Computed values

[r²SCAN+rVV10] InCs3O3 (P2_1/c): energy above hull = 0.0 meV/atom, cohesive energy = 3.53 eV/atom, density = 5.43 g/cm³
[r²SCAN+rVV10] SnLa3O (P-1): nearest neighbours (La–O) = 2.29 Å, nearest neighbours (La–Sn) = 3.29 Å
[r²SCAN+U] KFeMo2O8 (C2/c): mean Bader basin volume (K) = 19.5 Å³, mean Bader basin volume (Fe) = 7.4 Å³, mean Bader basin volume (Mo) = 11.3 Å³, mean Bader basin volume (O) = 17.8 Å³
[r²SCAN+U] Ni2P5O16 (P2/c): volume = 13 Å³/atom
[r²SCAN+rVV10] Y8Sn3GeTe4 (R-3m): mean Bader charge (Y) = 1.70 e, mean Bader charge (Sn) = -1.94 e, mean Bader charge (Ge) = -2.10 e, mean Bader charge (Te) = -1.42 e
[r²SCAN+rVV10] Fr2AgBr4 (I4/mmm): states at Fermi level with spin-orbit coupling = 0.47 per eV per atom
[r2SCAN meta-GGA] K3Rb2IO6 (C2/m): mean Bader basin volume (Rb) = 25.5 Å³, mean Bader basin volume (K) = 19.6 Å³, mean Bader basin volume (I) = 8.9 Å³, mean Bader basin volume (O) = 16.1 Å³
[HSE06 hybrid DFT] Ge2SeS (R3m): computed least direct gap = 1.66 eV, computed band gap with spin-orbit coupling = 0.65 eV; vs experiment: Ge2SeS (alloy, Pnma): smallest direct gap 1.38 eV (polarised absorption and photoreflectance), band gap 1.28 eV (optical absorption)